Simulation summary

[PET-OMat-S (machine-learned potential)] scheelite-type strontium molybdate: V/N = 15 Å³ per atom; vs observed: volume = 14.55 Å³/atom (diffraction)
[r2SCAN+rVV10] SnTiO3 (P21/m): V/N = 14 Å³ per atom
[EAM (force field)] Ni7Cu (Fm-3m), on the lattice of Pd7Cu: wavenumber of the lowest-lying optical phonon at the Brillouin zone centre (negative if imaginary) = 35.53 cm-1
[r2SCAN] EuLaPo2 (P4/mmm): net magnetic moment μ = 1.8 μB/atom